- rhombohedral PbSnSTe (112̄0) in R3m, t_film = 6.6 Å: PBE0@PBE electron affinity 3.61 eV
- chalcopyrite MgSiP2 in I-42d, (110) surface, 12.2 Å film: DFT-PBE electron affinity 4.27 eV
- Bi2Te3 in R-3m, sheet, 3 layers: PBE+D3(BJ) electron affinity 4.45 eV [experimental value: Bi2Te3 (R-3m): electron affinity = 5.2 eV]
- α-PbF₂ (001), t_film = 11.5 Å: HSE06@PBE electron affinity 1.72 eV
- orthorhombic BAl₂As₂Sb (100) in Imm2, t_film = 7.8 Å: PBE+D3(BJ) electron affinity 4.51 eV
- monoclinic Bi₄S₃Te₃ in C2/m, 2D sheet, 2-layer stack: PBE+D3(BJ) electron affinity 4.97 eV
- rocksalt RbCl (001), t_film = 6.5 Å: vdW-DF-cx electron affinity 0.35 eV [experimental value: RbCl (Fm-3m): electron affinity = 0.5 eV (film, photoelectric yield with synchrotron radiation)]
- rhombohedral InAlPSb (112̄0) in R3m, t_film = 6.5 Å: DFT-PBE electron affinity 4.63 eV
- trigonal GaAl₂P₃ (112̄0) in P3m1, t_film = 5.8 Å: MS2 electron affinity 5.14 eV
- α-PbO2-type SnO₂ (001) in Pbcn, t_film = 7.9 Å: DFT-r2SCAN electron affinity 6.63 eV [experimental value: SnO2 (P42/mnm): electron affinity = 4.8 eV]
- trigonal WSSe in P3̄m1, 2D sheet, 2-layer stack: WC electron affinity 4.32 eV
- K4ZnAs2 in R-3m, (11-20) surface, 14.2 Å film: PBEsol+D3(BJ) electron affinity 1.88 eV
- zincblende SnGe (110), H-terminated 4.3 Å slab: DFT (LDA) electron affinity 3.02 eV
- In₂O₃, (0001)-cut slab, thickness ≈ 10 Å, Sc substituted for the outermost In: DFT-PBEsol electron affinity 4.74 eV
- rhombohedral BiInSe₃ in R3m, 2D sheet, 2-layer stack: revPBE+D3(BJ) (remark: doubtful) electron affinity 4.35 eV
- monoclinic ZrTiO₄ (001) in P2/c, t_film = 10.2 Å: DFT-PBEsol electron affinity 3.84 eV
- rhombohedral SbVC₂ in R3m, 2D sheet, number of layers: 1: PBE+D3(BJ) (remark: doubtful) electron affinity 5.26 eV
- Ta2O5 in Pmmn, (010) surface, 19.5 Å film: vdW-DF electron affinity 4.49 eV [experimental value: Ta2O5 (phase not stated): electron affinity = 3.3 eV]
- rhombohedral Cd₂Hg₂SeTe₃ (112̄0) in R3m, t_film = 4.6 Å: DFT-PBE electron affinity 3.82 eV
- rhombohedral GeSb₂Te₄ in R3m, 2D sheet, number of layers: 1: r2SCAN+rVV10 (remark: doubtful) electron affinity 4.16 eV
- wurtzite AlN in P63mc, (11-20) surface, 9.3 Å film: HSE06@PBE electron affinity 2.48 eV [experimental value: AlN (P63mc): electron affinity = 1.9 eV]
- rock-salt ScN in Fm-3m, (001) surface, 8.9 Å film: DFT-r2SCAN electron affinity 3.24 eV
- wurtzite GaN (101̄0) in P6₃mc, t_film = 8.4 Å: HSE06@PBE electron affinity 3.86 eV [experimental value: electron affinity = 4.06 eV ((10-10) face, scanning tunnelling spectroscopy in vacuum)]
- monoclinic AlGa₂B₃N₆ (010) in Cm, t_film = 12.9 Å: DFT-r2SCAN (remark: doubtful: the cells may differ in a second way, such as a distortion that only some of them made, so their differences needn't come from the stated change) electron affinity 2.85 eV